Calculated properties

MoNb₅ [#123]
functional: PET-MAD-S 1.6 (machine-learned potential)
K_0: 120 GPa

B₂NiY [#38], uniaxially strained by +2.25% along [100], zero transverse strain
functional: r2SCAN+rVV10
calculated band gap: 0.00 eV

Eu₂O₂Se [#164], uniaxial [112̄0] strain of -2%
functional: PBEsol+SOC
N(E) within ~0.2 eV of E_F: 1.791 states/eV per atom
maximum spin magnetic moment on a single atom: 6.059 Bohr magnetons
highest atom-resolved orbital moment m_L in absolute value: 0.951 Bohr magnetons

MoB-type BW
functional: DFT (PBEsol)
mean atomic volume: 10.3 Å3/atom
measured: volume = 10.27 Å³/atom (diffraction)

HfZrO4 [P-4m2], +4.5% shear strain between [001] and [110]
functional: DFT (PBEsol)
remark: without LO-TO splitting
top zone-centre optical mode: 658 cm-1

MgPtTiZn [#216]
functional: r2SCAN+SOC
mean atomic volume: 15.5 Å3/atom

cassiterite (O₂Sn), (100) in-plane biaxial strain of -0.75%
functional: DFT (PBEsol)
E_strained − E_unstrained: 1.196 meV per atom
average in-plane stress (σ_xx + σ_yy)/2 (tensile > 0): -1.925 GPa

KInO2 [P63/mmc]
functional: SevenNet-0 (machine-learned potential)
remark: without LO-TO splitting
top zone-centre optical mode: 466 cm-1

CLaSi₂V₂ [#123]
functional: BEEF-vdW
mean atomic volume: 15.5 Å3/atom

atokite (Pd₃Sn), (110) in-plane biaxial strain of +1%
functional: MACE-MPA-0 (machine-learned potential)
lowest q = 0 optical phonon frequency ν_opt (minus sign if imaginary): 96.98 cm-1

S₃SeSnTi [#6], pressurized to 4 GPa
functional: rVV10
maximum distance from Ti to its first-shell neighbors: 2.625 angstrom
ΔV/V: -8.311 %

Ge5SiN8 [F-43m], +1.5% biaxial strain in the (111) plane
functional: r2SCAN meta-GGA
E_strained − E_unstrained: 8.666 meV per atom
average in-plane stress (σ_xx + σ_yy)/2 (tensile > 0): 9.335 GPa

HfPdPtZn [#216]
functional: vdW-DF-cx
N(E) within ~0.2 eV of E_F: 0.508 states/eV per atom
⟨v_F⟩: 5.792 10⁵ m/s

monoclinic MgO₄W, [100], [010] shear strain component = +1.12%
functional: HSE06 hybrid DFT
calculated smallest direct gap: 4.938 eV
measured: unstrained MgO4W (wolframite, monoclinic, P2/c): band gap = 4.06 eV

Au2InSn2Sb [P-4m2]
functional: HSE06 hybrid DFT
mean atomic volume: 25.3 Å3/atom

Cu₄Ni [#87]
functional: r2SCAN meta-GGA
cell length a: 5.603 angstrom
c: 3.563 angstrom
density: 9.289 g cm⁻³
mean nearest-neighbour distance: 2.499 angstrom
mean Ni–neighbor distance (12 nearest neighbors): 2.507 angstrom

AsHf₄N₂S [#187], in the Hf₄AuN₂S lattice
functional: r2SCAN meta-GGA
N(E) within ~0.2 eV of E_F: 0.365 states/eV per atom

MoPdZr₂ [#123]
functional: BEEF-vdW
elastic modulus C13: 97.10 GPa
elastic modulus C33: 203.0 GPa
elastic modulus C44: 42.69 GPa
polarization-averaged intraband plasma energy: 4.083 eV
in-plane Drude plasma frequency: 4.084 eV
c-axis unscreened plasma energy: 4.080 eV

BaP₂SrZn [#36]
functional: DFT (PBEsol)
mean atomic volume: 25.8 Å3/atom

S₂Se₄Zr₃ [#164], (0001) in-plane biaxial strain of +2%
functional: r2SCAN+D3(BJ)
strain along the (0001) plane normal: -0.951 %

AlIrTiZn [#216]
functional: GW (G0W0@r2SCAN)
calculated smallest direct gap: 1.115 eV

BaSb₂SnZn [#36], pressurized to 3 GPa
functional: HSE06 hybrid DFT
mean atomic volume: 29.3 Å3/atom

LaTiTaO6 [P-31c], +1% biaxial strain in the (0001) plane
functional: DFT (PBEsol)
remark: without LO-TO splitting
top zone-centre optical mode: 734 cm-1

N₃NbTaTi [#38]
functional: DFT (PBEsol)
electrical resistivity at 300 K: 28.3 uOhm cm